crystal  symmetry  system  theory  result  expt.
wurtzite CdSe  -  +3% [112̄0] uniaxial strain, lateral dimensions fixed  GGA-PBE  computed minimum vertical band gap 0.635 eV  unstrained CdSe (P63mc): band gap = 1.74 eV (300 K)
orthorhombic cadmium zinc telluride Cd₂ZnTe₃  Imm2, orthorhombic  -  LDA  minimum optical phonon frequency ω_min at the Γ point (imaginary modes negative) 37.38 cm⁻¹  -
trigonal Hg₃SSeTe  P3m1, trigonal  -  GGA-PBEsol  density 7.905 g/cm³; mean distance to the closest neighbouring atom 2.643 Å; a 4.360 Å; cell parameter along the c axis 21.44 Å; mean bond length between the Hg site and its 4 nearest neighbours 2.678 Å  -
GaB2N2As  Cm  -1.2% biaxial strain in the (001) plane  LDA  longest N–X distance (X = first-shell neighbor) 1.737 Å; lattice strain perpendicular to the (001) planes 0.919 %  -
monoclinic indium gallium aluminum nitride InGa₂Al₃N₆  Cm, monoclinic  +2.25% [010]/[100] shear strain  PET-OMat-S (machine-learned potential)  strain-induced change in total energy 1.764 meV per atom; stress in shear 2.090 GPa  -
orthorhombic Ru₂PS  Pmm2, orthorhombic  -  LDA  a 2.878 Å; lattice parameter b 3.108 Å; cell parameter along the c axis 6.215 Å; density 7.920 g/cm³; mean distance to the closest neighbouring atom 2.347 Å  -
monoclinic Sn₄S₅TeSe₂  Cm, monoclinic  -  LDA  mean density of states in a window of roughly ±0.4 eV centred on E_F 0.171 states/eV per atom  -
cubic Sc-Zr-Co compound ScZrCo₄  F4̄3m, cubic  -  GGA-PBEsol  mean density of states in a window of roughly ±0.2 eV centred on E_F 1.049 states/eV per atom  -
Mg2SSe  P3m1  -  HSE06+D3(BJ)  computed minimum vertical band gap 3.843 eV  -
orthorhombic ordered Ga₀.₅Al₀.₅P  Pmn2₁, orthorhombic  ε_biax = +1.5% in the (001) plane  GGA-PBE  atomic volume 21.4 Å^3/atom  -
hexagonal mercury sulfide HgS  P6₃mc, hexagonal  +1% uniaxial strain parallel to [112̄0]  GGA-PBEsol  atomic volume 25.5 Å^3/atom  unstrained HgS (F-43m): volume = 25.05 Å³/atom (diffraction)
rhombohedral potassium lanthanum telluride KLaTe₂  R3̄m, rhombohedral  +2% uniaxial strain parallel to [11̄00]  revPBE  atomic volume 41.5 Å^3/atom  unstrained KLaTe2 (R-3m): volume = 38.36 Å³/atom (diffraction)
MgGe2O4  Imma  -  r²SCAN  computed minimum vertical band gap 2.558 eV  -
α-PbO2-type TiO₂  -  +0.5% uniaxial strain parallel to [001]  GFN1-xTB (tight binding)  strain-induced change in total energy 0.164 meV per atom; σ_uniaxial (tensile > 0) 1.131 GPa  -
orthorhombic Ag-Cu-Sn compound Ag₅CuSn₂  Pmm2, orthorhombic  -1.2% uniaxial strain parallel to [100]  GGA-PBE  longest Sn–X distance (X = first-shell neighbor) 3.110 Å; mean transverse normal strain 0.511 %  -
cubic calcium zinc oxide Ca₃ZnO₄  Pm3̄m, cubic  -  rigid-ion Morse (force field)  Hill-averaged shear modulus G_H 70.61 GPa; Young's modulus E in the Hill approximation 178.3 GPa; energy relative to the Imm2 phase -107.3 meV per atom; Poisson's ratio (Hill) 0.262; polycrystalline P-wave velocity 7.361 km s⁻¹; transverse elastic wave velocity in the polycrystal 4.178 km s⁻¹  -